Simulation summary

Sc4Ag2LiAl in R-3m
functional: PET-OMat-S (machine-learned potential)
second-order elastic constant C44: 23.81 GPa
VRH Poisson's ratio: 0.313
aggregate compressional wave velocity VP: 4.813 km s⁻¹
aggregate shear-wave velocity VS: 2.510 km s⁻¹
Debye temperature from elastic constants: 306.5 K

ScZr₂Cu₃Al₃ in Amm2
functional: PBEsol+SOC
computed band-gap energy: 0.00 eV

ZnLuAlSe₄ in I4̄
functional: DSH
computed band-gap energy: 3.87 eV

Sc₃CoPt₂ in P4/mmm, at p = 4 GPa
functional: DFT-LDA
remark: doubtful
magnetization M: 0.00 μ_B/atom

UMn4Al8 in I4/mmm
functional: r2SCAN meta-GGA
remark: doubtful
V/N: 15.6 A^3/atom
experiment: volume = 15.17 Å³/atom (diffraction)

Cd7ZnSeTe7 in R3m
functional: GGA-PBEsol
electron band mass: 0.05 m₀

Ti₃CrC₄ in Cmmm
functional: OFR2
magnetization M: 0.21 μ_B/atom

VSn₂PtTe₈ in P3m1
functional: rev-vdW-DF2
V/N: 28.4 A^3/atom

Co₄Ni₃Ga in I4/mmm, (001) plane strained biaxially by +0.5%
functional: PET-OMat-S (machine-learned potential)
V/N: 11.2 A^3/atom

Ba4Ge2N4Br2ICl in P1
functional: SCAN
electron band mass: 0.45 m₀

cubic perovskite KTaO₃, (110) plane strained biaxially by -1%
functional: HSEsol
computed band-gap energy: 3.41 eV
experiment: KTaO3 (Pm-3m): band gap = 3.6 eV (n-type)

anti-NiAs-type NbN, uniaxial strain ε = +3% along [112̄0]
functional: r2SCAN meta-GGA
lattice constant a: 2.972 angstrom
lattice parameter c: 5.554 angstrom
D_calc: 8.203 g/cm3
mean nearest-neighbour (NN) spacing: 2.200 angstrom
smallest first-neighbour distance of niobium: 2.200 angstrom
longest Nb bond length in the first coordination shell: 2.231 angstrom
experiment: unstrained NbN (P63/mmc): a = 2.967, c = 5.538 Å (diffraction); unstrained NbN (δ, cubic, B1 (rock-salt), Fm-3m): density = 8.47 g/cm³ (calculated from X-ray lattice constants)

HfTi₅Ga₂O₂ in Amm2
functional: MACE-MPA-0 (machine-learned potential)
minimum optical phonon frequency ω_min at the Γ point (imaginary modes negative): 93.65 cm⁻¹

C₆H₁₈N₈O₆S₂ in P1̄
functional: DFT-LDA
computed band-gap energy: 2.74 eV

InCuFe2S4 in I-42m, +1.5% biaxial strain in the (001) plane
functional: GGA-PBEsol
V/N: 18.9 A^3/atom

TiMo₂Ni in R3̄m
functional: optB88-vdW
DOS near EF (about ±0.2 eV): 1.318 states/eV per atom
mean Fermi velocity ⟨vF⟩: 2.709 10⁵ m/s

V₄C₃O in R3̄m
functional: MACE-MPA-0 (machine-learned potential)
V/N: 9.9 A^3/atom

Ag2InBi3 in Amm2, +1% biaxial strain in the (001) plane
functional: GGA-PBEsol
V/N: 25.7 A^3/atom

BaSrCa₂Zn₄Sn₄ in C2/m
functional: r2SCAN meta-GGA
lattice constant a: 19.52 angstrom
b: 4.613 angstrom
lattice parameter c: 7.977 angstrom
D_calc: 5.275 g/cm3
mean nearest-neighbour (NN) spacing: 2.906 angstrom
β angle of the conventional unit cell: 114.1 °

W in Pm3̄n
functional: HSEsol
DOS near EF (about ±0.2 eV): 0.180 states/eV per atom

BaMoS₃ in Pm3̄m
functional: rMS-RPBEl
V/N: 22.3 A^3/atom

La2Au6Al in P-3m1, +1.6% uniaxial strain along [0001], other dimensions held
functional: GGA-PBEsol
DOS near EF (about ±0.2 eV): 0.456 states/eV per atom
σ (uniaxial, tension positive): 2.228 GPa

TaNi₃Ge₂ in P6₃/mmc
functional: OFR2
computed band-gap energy: 0.00 eV

ilmenite-type CuVO₃ in R3̄
functional: HSE06 hybrid DFT
V/N: 10.2 A^3/atom

MgZnSSe in P2/m, at p = 3 GPa
functional: vdW-DF3-opt1
DOS near EF (about ±0.2 eV): 0.192 states/eV per atom

TiAlTa₂O₈ in I4̄
functional: HSE06 hybrid DFT
computed band-gap energy: 1.89 eV

WMoSSe₃ in P2₁/m, at p = 1.5 GPa
functional: GFN1-xTB (tight binding)
computed minimum direct energy gap: 1.393 eV

Te in P3121
functional: TPSSh
V/N: 35.2 A^3/atom
experiment: volume = 33.77 Å³/atom (diffraction)

Rb₂Sc₂Bi₂Se in I4/mmm
functional: PET-OMat-S (machine-learned potential)
bulk elastic modulus: 23 GPa

Hf₄O₄TeS₃ in I4mm, 57% unlike-species pairs, I4mm ordering
functional: HSE06+D3
computed band-gap energy: 2.12 eV

Pd2NiSb4 in R-3m
functional: r2SCAN meta-GGA
ΔEf: -0.21 eV per atom

V₄Mn₅ in I4/mmm, +4.5% shear, axes [001] and [100]
functional: r2SCAN meta-GGA
DOS near EF (about ±0.2 eV): 0.851 states/eV per atom
elastic strain energy: 7.390 meV atom⁻¹
shear stress component: 4.495 GPa